Simulation summary

WMoCo6 [P-6m2, no. 187], +1% equibiaxial strain in (0001), other strain components zero
functional: DFT-LDA
magnetic moment: 0.12 μ_B/atom

CdHgSe2 [R3m]
functional: DFT (PBEsol)
relative total energy (P3m1 phase taken as zero): -3.42 meV/atom

Sr3V2O8 [R-3m, no. 166]
functional: PBE0
theoretical smallest valence-to-conduction band gap at the same k-point: 6.241 eV
expt.: optical gap 3.75 eV (powder, diffuse reflectance edge)

AuPdSn2 [P-31m, no. 162]
functional: DFT (PBEsol)
atomic volume: 20.9 A^3/atom

Th5Sb3 [P6_3/mcm, no. 193], P = 4 GPa
functional: DFT (PBEsol)
density of electronic states g(E) within roughly 0.4 eV on either side of the Fermi level: 1.071 states/eV per atom

KInTe2 [I4/mcm, no. 140], +4.5% equibiaxial strain in (110), other strain components zero
functional: HSE06@PBE
theoretical VBM–CBM gap: 1.71 eV

NbHf3O8 [C222, no. 21]
functional: DFT (PBEsol)
d_max from Hf to its first coordination shell: 2.115 Å

MgCdCu4Si2Se8 [Pm, no. 6]
functional: DFT (PBEsol)
shortest center-to-vertex distance in the Cd coordination polyhedron: 2.620 Å
d_max from Cd to its first coordination shell: 2.663 Å